Computed values

compound & symmetry & system & measured & functional & remark & volume [Å³/atom] \\
\hline
Sn$_2$PtFeNb$_2$ & I$\bar{4}$2d & - & - & r2SCAN meta-GGA & - & 19 \\
Sr4NiPtCu2P4 & Imm2 & - & - & WC & - & 20 \\
TmZn2 & Imma & - & volume 19.50 Å³/atom (diffraction) & HSEsol & doubtful & 19 \\
HgNa$_3$F$_6$ & R3 & - & - & r²SCAN+SOC & - & 14 \\
AlB$_2$N$_2$P & P3m1 & - & - & rVV10 & - & 11 \\
PtHfSi & F$\bar{4}$3m & - & PtHfSi (Pnma): volume 15.91 Å³/atom (diffraction) & SCAN+rVV10 & - & 18 \\
ordered CsMg$_{0.5}$Cd$_{0.5}$As & P$\bar{4}$m2 & - & - & r2SCAN meta-GGA & - & 31 \\
cubic BAs & F-43m & - & volume 13.63 Å³/atom (diffraction) & GFN1-xTB (tight binding) & - & 13 \\
NiZn$_5$O$_6$ & C2/m & - & - & DFT (PBEsol) & - & 10 \\
ordered Cd$_{0.625}$Hg$_{0.125}$Zn$_{0.25}$Te & P3m1 & - & - & DFT (PBEsol) & - & 33 \\
NbRbSe$_3$ & Cmc2$_1$ & +1% (001) biaxial strain & - & DFT (PBEsol) & - & 28 \\
LiH2N & Cm & - & LiH2N (I-4): volume 8.15 Å³/atom (diffraction) & HSE06 hybrid DFT & - & 8 \\